Computed values

formula & space group & lab value & functional & remark & result \\
\hline
sulvanite Cu3NbSe4 & - & band gap = 2.14 eV (powder, optical absorption) & HISS & - & band gap calculated with HISS 2.41 eV; calculated Eg^dir − Eg (HISS) 0.57 eV \\
Mn6 P2 Pb2 Sn2 Zr1 & No. 191 & - & DFT-r2SCAN & - & ρ 7.54 g/cm^3; E_compound − E_competing phases 328 meV per atom; cohesive energy of the solid 3.47 eV/atom; DOS at the Fermi level 0.61 per eV per atom \\
Ni1 Si2 Zr2 & No. 12 & - & DFT-r2SCAN & - & bulk elastic modulus 164 GPa \\
Ba6 Mn2 O18 Pd1 Te3 & No. 71 & - & r2SCAN+U & the magnetic order is undecided & net magnetic moment μ 0.27 μB per atom \\
Li2 O5 Si2 & No. 41 & Li2 O5 Si2 (phase not stated): formation enthalpy = -602.5 kcal/mol (298 K) & DFT-r2SCAN & - & formation energy from the elements -2.83 eV/atom \\
ordered KTa0.5Nb0.5Se3 & No. 8 & - & DFT-r2SCAN & - & ρ 4.83 g/cm^3; cohesive energy of the solid 4.23 eV/atom; DOS at the Fermi level 0.06 per eV per atom \\
Al2 Ge1 Mg1 O6 & No. 146 & - & DFT-r2SCAN & - & atomic volume 9.0 Å3/atom \\
As2 Si4 Sr1 & No. 65 & - & DFT-r2SCAN & - & net magnetic moment μ 0.00 μB per atom \\
Pt1 Si1 Zr1 & No. 62 & volume = 16.17 Å³/atom (295 K, diffraction) & DFT-r2SCAN & - & atomic volume 16.4 Å3/atom \\
Ir1 La2 Rh3 Si4 & No. 72 & - & DFT-PBEsol & - & calculated energy gap 0.00 eV \\
Cs2 In1 Pb4 & No. 97 & - & DFT-r2SCAN & - & ρ 5.76 g/cm^3; E_compound − E_competing phases 57 meV per atom; cohesive energy of the solid 2.40 eV/atom \\
Co3V3O8 & R-3m & - & DFT-r2SCAN & the magnetic order is undecided & largest atomic magnetic moment 2.58 μB; volume magnetization μ0M 0.32 T; absolute value of the spin polarization at EF 100 %; E(lowest non-FM order) − E(FM) -80 meV per magnetic atom \\
Li1 Ni1 O6 Sr2 & No. 225 & - & DFT-r2SCAN & - & largest atomic magnetic moment 0.44 μB; volume magnetization μ0M 0.31 T; absolute value of the spin polarization at EF 100 %; E(lowest non-FM order) − E(FM) 6.6 meV per magnetic atom \\
UNpOsB6 & Pbam & - & DFT-r2SCAN & - & ρ 12.57 g/cm^3; cohesive energy of the solid 6.68 eV/atom; DOS at the Fermi level 0.402 per eV per atom \\
Ni1 Pd1 Sb2 Tb1 & No. 129 & - & the learned potential PET-OMat, at its own relaxed structure and not DFT's & - & equilibrium volume predicted by a machine-learned interatomic potential 20.68 Å3/atom; E_f (MLIP energies, MLIP-relaxed geometries) -0.670 eV/atom; energy relative to competing phases from a machine-learning potential at its own optimized geometries 102 meV per atom \\
Ni1 O3 Sc1 & No. 146 & - & r2SCAN+U & - & atomic volume 10.2 Å3/atom \\